Calculated properties

1. AgMg3, (0001)-oriented film, around 12 angstroms thick, outermost silver swapped out for cadmium: GGA-PBE (remark: doubtful) electronic density of states near the Fermi level (within about 0.2 eV) 0.342 states/eV per atom
2. PtPdGeSi (Pmn21), (100) surface, 7.2 Å film: r²SCAN+rVV10 electronic density of states near the Fermi level (within about 0.2 eV) 0.372 states/eV per atom
3. monoclinic NbWSi4 (C2/m, #12), (100)-oriented surface, t_film = 12.1 Å: rev-vdW-DF2 electronic density of states near the Fermi level (within about 0.2 eV) 0.503 states/eV per atom
4. tetragonal cupric oxide (CuO) (P4_2/mmc, #131): GGA-PBEsol electronic density of states near the Fermi level (within about 0.2 eV) 0.550 states/eV per atom, average Fermi velocity 2.998 10⁵ m/s
5. monoclinic Ta2NbGe3Si3 (C2, #5), (001)-oriented surface, t_film = 6.7 Å: GGA-PBE electronic density of states near the Fermi level (within about 0.2 eV) 0.783 states/eV per atom
6. hexagonal close-packed ruthenium, (10-10)-oriented surface, t_film = 14.0 Å: r²SCAN electronic density of states near the Fermi level (within about 0.2 eV) 1.180 states/eV per atom
7. tungsten phosphide (WP), (100)-oriented film, ~9 Å thick: AM05 electronic density of states near the Fermi level (within about 0.2 eV) 0.561 states/eV per atom
8. ZrTiN2 (P-6m2), (11-20) surface, 9.1 Å film: vdW-DF-cx electronic density of states near the Fermi level (within about 0.2 eV) 0.528 states/eV per atom
9. vanadium monoboride (VB), (001)-oriented film, ~9 Å thick: r²SCAN electronic density of states near the Fermi level (within about 0.2 eV) 0.405 states/eV per atom
10. monoclinic HfZrVTe6 (Cm, #8): r²SCAN electronic density of states near the Fermi level (within about 0.2 eV) 0.364 states/eV per atom, electron spin polarization in an energy window around EF 47.56 %, highest spin moment of any atom 1.822 Bohr magnetons
11. tantalum nitride (TaN), (10-10)-oriented film, around 8 angstroms thick, outermost tantalum swapped out for niobium: GGA-PBEsol electronic density of states near the Fermi level (within about 0.2 eV) 0.434 states/eV per atom
12. monoclinic Al2Cu (P2/m, #10): GGA-PBEsol electronic density of states near the Fermi level (within about 0.2 eV) 0.281 states/eV per atom
13. hexagonal TaNbC2 (P-6m2, #187), (11-20)-oriented surface, t_film = 7.6 Å: GGA-PBE electronic density of states near the Fermi level (within about 0.2 eV) 0.397 states/eV per atom
14. orthorhombic WMnCo2P2 (Pmn2_1, #31), (100)-oriented surface, t_film = 3.5 Å: GGA-PBEsol electronic density of states near the Fermi level (within about 0.2 eV) 0.832 states/eV per atom, electron spin polarization in an energy window around EF -28.03 %, highest spin moment of any atom 2.822 Bohr magnetons
15. TaZrCu (I4mm), (100) surface, 4.3 Å film: GGA-PBE electronic density of states near the Fermi level (within about 0.2 eV) 1.289 states/eV per atom
16. face-centered cubic silver, (111)-oriented surface, t_film = 14.0 Å: r²SCAN electronic density of states near the Fermi level (within about 0.2 eV) 0.266 states/eV per atom
17. Au2InSn (Pmn21), (100) surface, 6.1 Å film: r²SCAN (remark: doubtful) electronic density of states near the Fermi level (within about 0.2 eV) 0.344 states/eV per atom
18. cubic copper (Cu) (Fm-3m, #225), (111)-oriented surface, t_film = 12.3 Å: GGA-PBE electronic density of states near the Fermi level (within about 0.2 eV) 0.320 states/eV per atom
19. Ni3Cd2Sn2 (C2/m), (001) surface, 4.9 Å film: optB88-vdW electronic density of states near the Fermi level (within about 0.2 eV) 0.745 states/eV per atom
20. rhombohedral dicalcium nitride (Ca2N) (R-3m, #166), (11-20)-oriented surface, t_film = 5.3 Å: DFT-LDA electronic density of states near the Fermi level (within about 0.2 eV) 0.624 states/eV per atom
21. cubic cobalt (Co) (Fm-3m, #225): revPBE electronic density of states near the Fermi level (within about 0.2 eV) 1.122 states/eV per atom, average Fermi velocity 3.845 10⁵ m/s, electron spin polarization in an energy window around EF -73.61 %, highest spin moment of any atom 1.634 Bohr magnetons [experiment: Co (cubic close-packed (fcc), nanocrystalline, Fm-3m): ordered moment 1.8 μB (film, 21.6 nm, for Co, 300 K, SQUID magnetometry)]
22. monoclinic Ta3GeSi5 (C2, #5): GGA-PBEsol electronic density of states near the Fermi level (within about 0.2 eV) 0.366 states/eV per atom
23. LaOs2Si2 (I4/mmm), (100) surface, 8.4 Å film: GGA-PBEsol electronic density of states near the Fermi level (within about 0.2 eV) 0.765 states/eV per atom
24. Zr4PtZn, (100)-oriented film, thickness ≈ 11 Å, indexed as {001} in the underlying tetragonal cell, Ta substituted for the outermost Zr: DFT-LDA electronic density of states near the Fermi level (within about 0.2 eV) 1.241 states/eV per atom
25. HfWN2 (P-6m2), (11-20) surface, 8.8 Å film: GGA-PBE electronic density of states near the Fermi level (within about 0.2 eV) 0.472 states/eV per atom
26. MnIrSi (Pnma), (010) surface, 7.7 Å film: GGA-PBE electronic density of states near the Fermi level (within about 0.2 eV) 0.592 states/eV per atom, electron spin polarization in an energy window around EF -37.79 %, highest spin moment of any atom 3.586 Bohr magnetons
27. GeP3 (R-3m), (10-11) surface, 15.4 Å film: GGA-PBEsol electronic density of states near the Fermi level (within about 0.2 eV) 0.210 states/eV per atom
28. monoclinic VMoGe4 (P2_1/m, #11), (010)-oriented surface, t_film = 5.2 Å: GGA-PBEsol electronic density of states near the Fermi level (within about 0.2 eV) 0.938 states/eV per atom
29. trigonal MnFeNi (P3m1, #156), (11-20)-oriented surface, t_film = 4.9 Å: GGA-PBEsol (remark: doubtful) electronic density of states near the Fermi level (within about 0.2 eV) 1.714 states/eV per atom
30. monoclinic IrCoGeSi (P2_1, #4): DFT-LDA (remark: doubtful) electronic density of states near the Fermi level (within about 0.2 eV) 0.274 states/eV per atom
31. orthorhombic NbMo2 (Fmmm, #69), (010)-oriented surface, t_film = 6.8 Å: GGA-PBE electronic density of states near the Fermi level (within about 0.2 eV) 1.053 states/eV per atom
32. tetragonal IrCoAl2 (P4/mmm, #123), (110)-oriented surface, t_film = 6.2 Å: GGA-PBEsol electronic density of states near the Fermi level (within about 0.2 eV) 0.696 states/eV per atom, highest spin moment of any atom 0.000 Bohr magnetons